First-principles data

Zr5TiNi6 in C2/m; r2SCAN; states at the Fermi level: 0.74 per eV per atom
amorphous Si24.6La10.5O64.9; r2SCAN+U with HSE06's shift (remark: a learned potential made the glass); calculated Tauc gap: 6.518 eV; refractive index at 633 nm: 1.678
potassium gold tantalum sulfide K2AuTaS4 in Fddd, 197Au nuclear gamma resonance (NGR) spectrum; r2SCAN+rVV10; quadrupole splitting (Au): -1.52 mm/s; field gradient Vzz (Au): -14.3 ×10²¹ V/m²; field gradient's asymmetry (Au): 0.12
Y2OS2 in P21/c, S on O's site, in the growth that favours it most; r2SCAN with HSE06 band edges; formation energy with Fermi level at valence band top (charge +2): 0.18 eV; formation energy with Fermi level at valence band top (charge 0): 1.58 eV
O2ScSeY in P21/m, fluorine at the selenium position (F(Se)); r2SCAN with HSE06 band edges; relaxation energy (hole capture at charge 0): 0.59 eV; mean phonon energy (hole capture at charge 0): 53 meV; lower bound on the Huang Rhys factor (hole capture at charge 0): 11.1; classical barrier to nonradiative capture (hole capture at charge 0): 1.69 eV; emission peak if radiative (hole capture at charge 0): 1.99 eV; emission width at 300 K (hole capture at charge 0): 0.47 eV
BiTeBr on WSi2N4; r2SCAN+rVV10 with HSE06 band edges (remark: unreliable, as it has next to no gap; this method failed a lab check: barrier for holes); hole barrier from the lower sheet into the upper: 1.246 eV
ordered AgIn0.5Ga0.5TeSe in C2; GW (G0W0 from r2SCAN); calculated least direct gap: 1.31 eV; calculated band gap with spin-orbit coupling: 1.18 eV; calculated least direct gap with spin-orbit coupling: 1.18 eV
MnS2Te in P2/m; r2SCAN+rVV10; states at Fermi level with spin-orbit coupling: 0.19 per eV per atom
Ag5S4Sb in Cmc21; GW (G0W0 from r2SCAN); calculated least direct gap: 1.61 eV; calculated band gap with spin-orbit coupling: 1.59 eV; calculated least direct gap with spin-orbit coupling: 1.59 eV; vs experiment: band gap = 1.62 eV (stephanite, powder, diffuse reflectance spectroscopy)
ordered Ga0.5Al0.5F3 in R-3, silicon at the aluminum position (Si(Al)), under the most favorable growth conditions for the defect; r2SCAN with HSE06 band edges (remark: further charges may be stable); formation energy with Fermi level at valence band top (charge +1): -5.50 eV; formation energy with Fermi level at valence band top (charge 0): 1.53 eV
AgC4Mg3O12 in C2; r2SCAN; rms displacement at 298 K (Ag, a): 0.089 Å; rms displacement at 298 K (Ag, b): 0.099 Å; rms displacement at 298 K (Ag, c): 0.083 Å; rms displacement at 298 K (Mg, a): 0.078 Å; rms displacement at 298 K (Mg, b): 0.075 Å; rms displacement at 298 K (Mg, c): 0.076 Å
tetragonal Nb4O5(201)/tetragonal MgF2(110) interface; r2SCAN+rVV10 (remark: this method failed a lab check: work of separation); work of separation: 0.78 J/m²
lead tin telluride PbSnTe2 in R3m; HSE06 + spin-orbit coupling; undoped Seebeck coefficient with scattering by density of states (900 K): 9 μV/K
YAu2Ga2 intermetallic in I4/mmm; r2SCAN; field gradient Vzz (Y): -0.28 ×10²¹ V/m²; field gradient Vzz (Au): -4.91 ×10²¹ V/m²; field gradient's asymmetry (Au): 0.00; quadrupole coupling size (Au): 65.0 MHz; highest NQR line (Au): 32.5 MHz
calcium aluminum hafnium oxide Ca2Al2Hf2O9 in Pbcn, niobium at the hafnium position (Nb(Hf)), under the most favorable growth conditions for the defect; r2SCAN with HSE06 band edges; formation energy with Fermi level in mid gap: -0.31 eV
ordered Hg0.5Cd0.5O in R-3m, mercury self-interstitial (Hg(i)); r2SCAN with HSE06 band edges (remark: further charges may be stable); transition level below conduction band (+2/0): 0.60 eV
potassium iron chloride K2Fe2Cl7 in C2/m; r2SCAN+U+rVV10 shifted to the HSE06 gap; efficiency of an ideal solar cell 0.5 μm thick by direct absorption: 6.8 %
MgCu2 contact to CdZnTe2(001); r2SCAN; interface energy: 0.50 J/m²
barium iron silicide BaFe2Si2 in I4/mmm; r2SCAN + spin-orbit coupling; orbital moments (spins along c, Fe): 0.048 μB; orbital moments (spins along a, Fe): 0.064 μB
Cmcm ZrSi2(010) on P21/m NbSe3(001); r2SCAN+rVV10; shortest distance across: 2.55 Å
FeNiPt intermetallic in C2; r2SCAN + spin-orbit coupling; magnetic anisotropy constant: 1.21 MJ/m³; magnetic anisotropy energy: 0.15 meV per magnetic atom; magnetic anisotropy field: 2.4 T; magnetic hardness parameter: 0.98; bound on the energy product: 317 kJ/m³
BF3Na2O4S in P-1, at T = 300 K; r2SCAN; frequency below which heat is carried (90%): 153 cm-1
FePd2Ag intermetallic in R3m; r2SCAN + spin-orbit coupling; magnetic anisotropy constant: 0.17 MJ/m³; magnetic anisotropy energy: 0.064 meV per magnetic atom
Pd8Au2Ge in C2/m; r2SCAN; field gradient Vzz (Au): -1.69 ×10²¹ V/m²; field gradient's asymmetry (Au): 0.18; quadrupole coupling size (Au): 22.4 MHz; highest NQR line (Au): 11.2 MHz
Ba3Bi2O6 in I4/mmm; r2SCAN + spin-orbit coupling (remark: The undoped crystal's own electrons and holes change the coefficient by 10 μV/K or more up to 10¹⁸ per cm³ at 600 K and up to 10¹⁹ at 900 K, and the second set's often at heavier doping and lower temperature too. Those values hang on the gap, and on giving electrons and holes the same relaxation time. r2SCAN usually makes a gap too narrow. HSE06 gives these bands a gap of 1.00 eV); undoped carriers of each sign (300 K): 1.3e+14 per cm³
La4IrAu2 in C2/m; r2SCAN; field gradient Vzz (Ir): 20.6 ×10²¹ V/m²; field gradient's asymmetry (Ir): 0.28; quadrupole coupling size (Ir): 406 MHz; highest NQR line (Ir): 206 MHz; field gradient Vzz (Au): 25.6 ×10²¹ V/m²; field gradient's asymmetry (Au): 0.54
Ca2Rh3AuSn4 intermetallic in P-4m2; r2SCAN; quadrupole coupling size (Au): 154 MHz; highest NQR line (Au): 77.2 MHz
CoIr2Zn intermetallic in R3m; r2SCAN + spin-orbit coupling; orbital moments (spins along a, Co): 0.056 μB
CrMn3O24P6Te2 in P1; HSE06; calculated band gap: 2.6 eV
gold indium telluride AuIn5Te8 in C2; r2SCAN+rVV10; field gradient Vzz (Au): 2.47 ×10²¹ V/m²; field gradient's asymmetry (Au): 0.07; quadrupole coupling size (Au): 32.6 MHz; highest NQR line (Au): 16.3 MHz
C in Fd-3m, substitutional zinc dopant (Zn(C)); r2SCAN with HSE06 band edges; transition level above valence band (-1/-2): 3.22 eV; transition level below conduction band (-1/-2): 2.08 eV
InVF6 in P-31c; r2SCAN + spin-orbit coupling; orbital moments (spins along c, V): -0.027 μB; orbital moments (spins along [1 −1 0], V): -0.038 μB